[r2SCAN meta-GGA] ScNbO4 in Cmmm: calculated direct band gap = 2.470 eV; vs lab value: ScNbO4 (monoclinic wolframite-type, P2/c): band gap 4.8 eV (powder, UV-vis diffuse reflectance)
[r2SCAN meta-GGA] CoFe3Mn2 in #12, +1.6% biaxial strain in the (001) plane: calculated bandgap energy = 0.00 eV
[r2SCAN-L] Cd5STe5Zn in #156: conduction-band effective mass = 0.11 mₑ
[r2SCAN meta-GGA] HfNNb2 in #129: VRH shear modulus G = 59.44 GPa, modulus of elasticity (Hill average) = 162.6 GPa, second-order elastic constant C11 = 281.9 GPa, second-order elastic constant C12 = 160.4 GPa, second-order elastic constant C13 = 161.9 GPa, second-order elastic constant C33 = 319.1 GPa
[DFT-LDA] AlGaN3Sc in #156, +5.4% shear strain between [0001] and [11-20]: calculated bandgap energy = 1.12 eV
[r2SCAN meta-GGA] Co4Fe2GeSi3 in #25, +1% uniaxial strain along [001]: total magnetic moment per atom = 0.62 Bohr magnetons per atom
[PBEsol+DMFT] Ba3FeO9Sn2 in #164, +1.6% uniaxial strain along [11-20]: largest local d moment surviving at long times in the paramagnet = 3.909 Bohr magnetons, largest instantaneous d-shell magnetic moment = 4.047 Bohr magnetons
[PET-MAD-S 1.6 (machine-learned potential)] Au4Cd3Nb in #123: formation energy = -0.17 eV/atom